- rock-salt SrTe: HSE06@PBE calculated bandgap 2.54 eV; vs measured: smallest direct gap = 3.6 eV (optical spectroscopy)
- CoFeNiPt (space group Pmmm), under 6 GPa pressure: WC electronic DOS in a window of about ±0.2 eV centered on the Fermi energy 0.694 states/eV per atom, degree of spin polarisation around EF -46.09 %, largest atomic spin magnetic moment 2.816 μ_B
- CuAu-ordered Al0.5Ga0.5N: PBE length of lattice vector a 3.170 Å, c 4.466 Å, D_calc 4.615 g/cc, average nearest-neighbour interatomic distance 1.924 Å
- La4O9Y2 (space group C2/m), (001) in-plane biaxial strain of +0.8%: PBE longest La–neighbour distance in the first coordination sphere 2.718 Å, strain along the (001) plane normal -1.128 %
- Al2In3N6Sc (space group C2): PET-MAD-S 1.6 (machine-learned potential) lowest ω_opt(Γ) (< 0 if imaginary) -175.9 cm-1
- Mn3S4 (space group Fd-3m), (111) in-plane biaxial strain of +3.6%: PBE electronic DOS in a window of about ±0.4 eV centered on the Fermi energy 0.578 states/eV per atom, degree of spin polarisation around EF 65.64 %, largest atomic spin magnetic moment 3.830 μ_B
- BaO6SrTi2 (space group P4mm), uniaxial strain ε = -1.6% along [110]: rigid-ion Morse (force field) (remark: doubtful) volume 12.4 Å³/atom
- CaO4Zn3 (space group Amm2): r²SCAN volume 13.7 Å³/atom
- CCr3N3Ta (space group P3m1), uniaxial strain ε = +0.8% along [0001]: PET-MAD-S 1.6 (machine-learned potential) lowest ω_opt(Γ) (< 0 if imaginary) 136.5 cm-1
- alpha-La2S3, (001) in-plane biaxial strain of +1.5%: LDA volume 24.0 Å³/atom; vs measured: unstrained La2S3 (Pnma): volume = 25.78 Å³/atom (diffraction)
- Ca3Mn2O7 (space group Cmc21), -1.5% uniaxial strain along [001]: PBEsol electron band mass 0.59 mₑ
- O2Ti (space group P3221): rigid-ion Morse (force field) (remark: doubtful) volume 19.2 Å³/atom; vs measured: O2Ti (P42/mnm): volume = 10.41 Å³/atom (diffraction)